{"formula": "InPd4Sb3", "sg": "Imm2", "case": "(010) surface, 16.8 Å film", "xc": "r2SCAN+SOC", "work function [eV]": 4.9}
{"formula": "CuSrSi3", "sg": "I4mm", "xc": "mBEEF", "density of states within about 0.4 eV of the Fermi level [states/eV per atom]": 0.198}
{"formula": "Co4MnGe6(0 0 1) surface", "sg": "I-42m", "case": "t_film = 4.3 Å", "xc": "PBEsol", "surface energy [J/m2]": 1.7}
{"formula": "AuCo3N", "sg": "Pm-3m", "xc": "PBEsol", "lattice constant a [Å]": 3.777}
{"formula": "Al5As2Sb3", "sg": "Cm", "case": "neutral Al vacancy (site 2 of 5), 70-site supercell", "xc": "r²SCAN", "mean outward shift of the defect site's first shell of neighbours [Å]": -0.108, "largest shift of a host atom [Å]": 0.311}
{"formula": "Al4GaNAs4", "sg": "Cm", "xc": "PBEsol", "shear modulus (Hill average) [GPa]": 44.78, "Young's modulus (Hill average) [GPa]": 113.8, "Poisson's ratio (Hill average)": 0.271}
{"formula": "BiCoRbCl6", "sg": "P312", "xc": "r²SCAN", "largest spin moment on one atom [μB]": 2.656}
{"formula": "Ni5PtGeSi5", "sg": "Pm", "case": "neutral B interstitial defect, relative to the pure elements, supercell of 24 atoms", "xc": "r2SCAN+rVV10", "formation energy [eV]": 2.5}
{"formula": "Ruddlesden-Popper Sr2TiO4", "sg": "I4/mmm", "experimental value": "band gap 3.33 eV (Ruddlesden-Popper n=1 layered perovskite, tetragonal, powder, UV-Vis diffuse reflectance)", "xc": "HSE12s", "calculated widest gap near the Fermi level [eV]": 3.829, "calculated gap between filled and empty levels [eV]": 3.829}
{"formula": "MgLaRh4", "sg": "F-43m", "case": "neutral Rh-on-La antisite, 24-atom cell, from the pure elements", "xc": "LAK", "remark": "doubtful: it includes the strain energy of another functional's geometry", "formation energy [eV]": 1.8}
{"formula": "orthorhombic Cu2GeSe3", "sg": "Imm2", "case": "S incorporated on the Se sublattice (next to 3 Cu and 1 Ge), 1 out of 15", "xc": "optB88-vdW", "remark": "doubtful: it includes the strain energy of another functional's geometry", "substitution energy [eV]": -0.5}
{"formula": "Fe5Mn3", "sg": "Pmm2", "xc": "MACE-MPA-0 (machine-learned potential)", "volume [Å³/atom]": 10}
{"formula": "TlKO(0 1 0) surface", "sg": "C2/m", "case": "t_film = 3.6 Å", "xc": "HSE06", "calculated smallest direct gap [eV]": 2.501}
{"formula": "MoWTi2S8", "sg": "Pmm2", "case": "neutral Mo-on-Ti antisite (site 1 of 2), 24-site supercell", "xc": "r2SCAN-L", "density of states within about 0.4 eV of the Fermi level [states/eV per atom]": 0.505}
{"formula": "MoCoGe4", "sg": "Pmc21", "xc": "PBEsol", "remark": "without LO-TO splitting", "highest zone-center phonon frequency [cm-1]": 288}
{"formula": "Mo2WNbTe8", "sg": "P-6m2", "case": "S incorporated on the Te sublattice (site 1 of 4), 1 out of 32", "xc": "r2SCAN+rVV10", "remark": "doubtful: the cells may differ in a second way, such as a distortion that only some of them made, so their differences needn't come from the stated change", "density of states within about 0.4 eV of the Fermi level [states/eV per atom]": 0.305}